Simulation summary

LDA predicts that Bi2Se3 (space group P21/m) has an atomic volume of 29.3 Å3/atom. In experiments on Bi2Se3 (R-3m), the volume is 28.38 Å³/atom (diffraction). SG4 gives Ag (space group No. 225) an atomic volume of 16.7 Å3/atom. Experimentally, Ag (Fm-3m) has a volume of 17.06 Å³/atom (diffraction). GFN1-xTB (tight binding) predicts that Si4GeSn3 (space group No. 25) (-0.8% biaxial strain in the (010) plane) has an atomic volume of 25.4 Å3/atom. LDA gives MoPt2Al (space group No. 123) an atomic volume of 14.3 Å3/atom. LDA predicts that TaRuCo (space group No. 194) (at 9 GPa) has an atomic volume of 12.8 Å3/atom. SOGGA gives PoO2 (space group Fm-3m) (+3% biaxial strain in the (001) plane) an atomic volume of 13.9 Å3/atom. Experiment gives unstrained PoO2 (Fm-3m) a volume of 14.93 Å³/atom (diffraction). MACE-MPA-0 (machine-learned potential) predicts that MgSn3 (space group No. 139) has an atomic volume of 26.0 Å3/atom. r²SCAN predicts that Ba2Au2In (space group Immm) has an atomic volume of 30.9 Å3/atom. PBEsol predicts that InBiS3 (space group Pnma) has an atomic volume of 23.6 Å3/atom. r2SCAN+rVV10+SOC predicts that PbSnSeS (space group No. 25) (+1% biaxial strain in the (100) plane) has an atomic volume of 27.1 Å3/atom. r2SCAN-L gives Sc2TeSe (space group No. 160) an atomic volume of 22.6 Å3/atom. HSE06 predicts that IrRhIn2 (space group P4/mmm) has an atomic volume of 16.5 Å3/atom. optB88-vdW predicts that TaNiCo4 (space group No. 216) has an atomic volume of 11.8 Å3/atom. MACE-MPA-0 (machine-learned potential) predicts that NiAl2 (space group No. 189) has an atomic volume of 13.3 Å3/atom. HSE06 predicts that PdCu2 (space group I4/mmm) has an atomic volume of 13.0 Å3/atom. r²SCAN gives Cu2ZnGeTe2S2 (space group No. 42) an atomic volume of 22.6 Å3/atom. rev-vdW-DF2 gives TeS2 (space group C2) (remark: doubtful: it relaxed to a cell whose proportions differ from the given one's by over 8%) an atomic volume of 25.5 Å3/atom. PBEsol predicts that CuInTe2 (space group I-42d) (-1% uniaxial strain along [100]) has an atomic volume of 29.5 Å3/atom. Measurements on unstrained CuInTe2 (I-42d) find a volume of 29.33 Å³/atom (diffraction). PBEsol gives PdIn (space group No. 221) (+1.6% uniaxial strain along [110]) an atomic volume of 17.2 Å3/atom. PBEsol gives KMnO2 (space group No. 13) an atomic volume of 12.9 Å3/atom. MACE-MPA-0 (machine-learned potential) gives Na2CdSTe (space group No. 156) an atomic volume of 27.6 Å3/atom. r²SCAN gives MgZn4SSe4 (space group No. 119) (+1% uniaxial strain along [001]) an atomic volume of 22.8 Å3/atom. PET-MAD-S 1.6 (machine-learned potential) gives In6AlAs6Sb (space group R3m) an atomic volume of 28.5 Å3/atom. PET-MAD-S 1.6 (machine-learned potential) gives MgCd3Se2Te2 (space group No. 38) an atomic volume of 31.4 Å3/atom.